| Crystal | Space group | System | Method | Remark | Calculated band gap [eV] | experimental value |
|---|---|---|---|---|---|---|
| tetragonal AgRhW2 | I4/mmm, No. 139 | - | HSE06 hybrid DFT | - | 0.00 | - |
| trigonal Au2Cl6Zr | P-3m1, No. 164 | - | HSE06 hybrid DFT | - | 2.64 | - |
| Ti3MoSi2 | P4/mmm | - | DFT-LDA | - | 0.00 | - |
| FeSi-type AlPt | - | - | HSE06 hybrid DFT | - | 0.00 | band gap = 0 eV (a metal, no gap) |
| hexagonal CGe | P-6m2, No. 187 | -3% (0001) biaxial strain | HSEsol | - | 0.98 | - |
| trigonal ordered LiTaSe0.5S1.5 | P3m1, No. 156 | under uniaxial strain of -0.75% in the [1-100] direction | mBJ | - | 0.98 | - |
| triclinic Au2GeHgSSe2Te | P1, No. 1 | - | r2SCAN meta-GGA | doubtful: it relaxed to a cell whose proportions differ from the given one's by over 8% | 1.13 | - |
| tetragonal FeMnRu4Ta2 | I4/mmm, No. 139 | - | HSE06 hybrid DFT | - | 0.00 | - |
| trigonal CuH6IrK2 | P-3m1, No. 164 | +0.5% (0001) biaxial strain | DD-r²SCANH | - | 4.53 | - |
| monoclinic LaN4Sr | C2, No. 5 | - | HSE06 hybrid DFT | - | 0.00 | - |
| rutile O2Ti | - | sheared by +5.4% between the [110] and [001] axes | LC-ωPBE | - | 8.73 | unstrained O2Ti (rutile, P42/mnm): band gap = 3.1 eV |
| orthorhombic STa3Te | Cmcm, No. 63 | - | rVV10 | - | 0.00 | - |